hexagonal WMoO2S2 (P-6m2, no. 187), In_Mo, under -1% of biaxial strain in the (0001) plane (on the ordered crystal's own axes), 1 in 4 by DFT (PBEsol) (remark: doubtful: it includes the strain energy of another functional's geometry) => substitution energy E_sub 4.57 eV
rhombohedral WSiC2 (R3m, no. 160), V_C× (3-fold site), 28-atom cell by revPBE => density of states N(E) averaged over approximately E_F ± 0.4 eV 0.318 states/eV per atom
trigonal LiAlS2(11-20) surface (P3m1, no. 156), 7.5 Å film by DFT (PBE) => E_vac − E_CBM 3.55 eV
rhombohedral Sb2S3 (R-3m, no. 166) by DFT-LDA => theoretical smallest direct gap 0.300 eV; vs measured: Sb2S3 (Pnma): smallest direct gap = 1.72 eV (single crystal, optical absorption)
rhombohedral VNbC2(10-10) surface (R-3m, no. 166), 4.4 Å film by DFT (PBE) => density of states N(E) averaged over approximately E_F ± 0.2 eV 0.534 states/eV per atom
orthorhombic ZrGe3O8 (Pmmm, no. 47), V_Ge× (site 3 of 3), 36-atom cell, from the pure elements by DFT (PBE) (remark: doubtful: it includes the strain energy of another functional's geometry) => defect formation enthalpy ΔH_f 10.13 eV
cubic V3W (Fm-3m, no. 225) by DFT (PBEsol) => mass per unit volume 10.26 g/cm³, mean nearest-neighbour (NN) spacing 2.606 angstrom, lattice constant a 6.018 angstrom, average bond length from V to its 8 closest atoms 2.606 angstrom, average bond length from W to its 8 closest atoms 2.606 angstrom
rhombohedral FePd(11-20) surface (R-3m, no. 166), 9.5 Å film by EAM (force field) => surface energy γ 1.81 J/m2
ZrO2 (Pca21) by DFT (PBEsol) => volume per atom 11.2 Å³/atom; vs measured: volume = 11.28 Å³/atom (diffraction)
HfTiS2Se2 (P3m1), Te substituting for S (next to 3 Hf), 1 in 8 by DFT (PBE) => theoretical HOMO-LUMO gap 0.056 eV
α-Hf(10-10) surface, 8.2 Å film by revPBE => density of states N(E) averaged over approximately E_F ± 0.2 eV 1.277 states/eV per atom
BiSbSe2Te (C2/m), sheet, 1 layer by PBE+D3(BJ) => E_vac − E_CBM 4.67 eV
IrPtPd2Si4 (Pm), neutral O interstitial, 32-atom cell by vdW-DF2 => density of states N(E) averaged over approximately E_F ± 0.4 eV 0.211 states/eV per atom
tetragonal LuNaSSe(110) surface (I4_1md, no. 109), 11.9 Å film by r2SCAN meta-GGA => ionization potential 5.14 eV
orthorhombic ZrGeO4 (F222, no. 22), P_O (5-fold site), under +1.5% of biaxial strain in the (110) plane (on the ordered crystal's own axes), 5% P by DFT-LDA => lattice constant a 5.399 angstrom, b-axis length 5.437 angstrom, cell length c 10.35 angstrom, ⟨d⟩ from the doped site to its 5 NNs 2.471 angstrom, change in cell volume per atom 2.963 %
TiTaSi4 (C2), Ga substituting for Si (site 4 of 4), 1 in 20 by DFT (PBEsol) (remark: doubtful: it includes the strain energy of another functional's geometry) => substitution energy E_sub -0.10 eV